NaCl-type ScSe / r2SCAN+SOC / DOS near EF (about ±0.4 eV): 0.619 states/eV per atom
TiV2Ge2 (P4/mbm) / LDA (VWN) / DOS near EF (about ±0.4 eV): 0.628 states/eV per atom
TaCrGe (P-62m), (10-10) surface, 11.6 Å film / HSE06 / calculated band gap: 0.0 eV
HfNi2As2 (P-3m1) / MACE-MPA-0 (machine-learned potential) / bulk elastic modulus: 139 GPa
ErTiSi (P4/nmm), (001) surface, 7.5 Å film / PBEsol / mean distance to the closest neighbouring atom: 2.744 Å / vertical distance between the film's topmost and bottommost nuclei: 5.105 Å / separation of the closest pair of atoms: 2.653 Å
Pb2Sn6Se7S (Cm) / LDA / effective mass of electrons: 0.20 m₀
zinc blende CdTe (F-43m), rhenium dopant on a cadmium site, 1 in 16 / PBEsol+SOC (remark: doubtful) / calculated max. energy gap near EF: 0.451 eV; vs observed: undoped CdTe (cubic, F-43m): band gap 1.44 eV (direct)
Mo2RhPt (P4/mmm), neutral molybdenum-on-platinum antisite, 32-atom cell / HSE06 / DOS near EF (about ±0.4 eV): 0.515 states/eV per atom
Ni2PdSn4 (C2/m) / r2SCAN / average volume per atom: 19 Å³/atom
Bi4S3OTe2 (C222) / PBEsol+D3(BJ) (remark: doubtful: it includes the strain energy of another functional's geometry) / ΔE_mix vs. I4/mmm Bi2O2Te and I4/mmm Bi2S2Te: 77.75 meV/atom
MoInO4 (P2_1/c), (001) surface plane, 7.3 Å film / LDA (remark: doubtful: it includes the strain energy of another functional's geometry) / specific surface energy: 0.7 J/m^2
SrCa2Te3 (P-3m1) / HSE06 / formation energy per atom: -1.9 eV atom⁻¹
Sc2GeTe (P6_3/mmc), (11-20) surface plane, 4.0 Å film / MS-PBEl (remark: doubtful: it includes the strain energy of another functional's geometry) / specific surface energy: 0.9 J/m^2
Pt2ZnGa2 (P-3m1), silver dopant on a platinum site, 8.33% Ag / HSE06 / DOS near EF (about ±0.4 eV): 0.246 states/eV per atom
Zr3O2 (R-3c) / MS-PBEl (remark: doubtful: it includes the strain energy of another functional's geometry) / formation energy per atom: -2.1 eV atom⁻¹
Ba6ZrO8 (I4/mmm), La substituting for Ba, 1 in 12 / r2SCAN / a-axis lattice constant: 7.589 Å / lattice constant c: 10.72 Å / mean dopant–neighbour distance over the 6 closest atoms: 2.504 Å / relative change in mean atomic volume: -1.253 %
Ta8Nb5 (P-1), (100) surface, 10.5 Å film / r2SCAN / specific surface energy: 2.6 J/m^2
RhCo4Pt3 (C2/m), (010) surface plane, 5.3 Å film / WC / vacuum work function: 4.8 eV
Sr3MnN3 (P6_3/m) / r2SCAN / a-axis lattice constant: 7.631 Å / lattice constant c: 5.279 Å; vs observed: a = 7.642 Å
Zr3TiNb3N8 (R-3m), neutral Zr vacancy, 30-atom cell, from the pure elements / MACE-MPA-0 (machine-learned potential) / E_form: 3.2 eV
CaSnF6 (Fm-3m), (001) surface plane, 12.7 Å film / HLE17 / ionization potential (IP): 11.4 eV
rhombohedral Bi2Te3 (R-3m) / LDA / orientationally averaged effective hole mass (harmonic average): 0.128 m₀; vs observed: hole mass 0.21 m_e (300 K)
CaSO4 (P6_422), neutral sulfur self-interstitial, 54-atom cell, from the pure elements / r2SCAN (remark: doubtful: the cell isn't fully relaxed) / E_form: 2.9 eV
RuRhNi2 (I-4m2), (100) surface, 5.4 Å film / r2SCAN / vacuum work function: 4.9 eV
Y2AgZn3Ga4 (P-4m2), Cd substituting for Zn (4-fold site), 1 in 12 / LDA / DOS near EF (about ±0.4 eV): 0.353 states/eV per atom
Y3N2 (R-3m) / r2SCAN / a-axis lattice constant: 3.488 Å / lattice constant c: 26.37 Å / mass density: 5.286 g cm⁻³ / mean distance to the closest neighbouring atom: 2.398 Å / separation of the closest pair of atoms: 2.376 Å
Ta2V2Cr3W5Mo4 (I-42m) / MACE-MPA-0 (machine-learned potential) / bulk elastic modulus: 309 GPa
Pd3Ag4 (Immm), (100) surface plane, 5.6 Å film / r2SCAN+D3(BJ)-ATM / calculated band gap: 0.0 eV
RuIr2Co2 (R-3m) / SevenNet-0 (machine-learned potential) / C44: 40.24 GPa / Poisson's ratio (Voigt–Reuss–Hill average): 0.396 / vL (polycrystal): 4.876 km s⁻¹ / vt (polycrystal): 2.025 km s⁻¹ / θD^el: 288.2 K
YBO2Se (Cmc2_1) / TASK (remark: doubtful) / orientationally averaged effective hole mass (harmonic average): 0.845 m₀
La4Ga3Sn (Pmm2), germanium dopant on a gallium site (site 1 of 3), 1 in 12 / PET-OMAD-S (machine-learned potential) / energy of substitution: -0.7 eV
Ni3Se4O10Cl2 (C2/m), neutral oxygen vacancy (site 1 of 3), 38-atom cell / PBEsol (remark: not the ground state) / total spin magnetic moment of the cell: 12 μ_B / max. atomic spin moment ms: 1.537 μ_B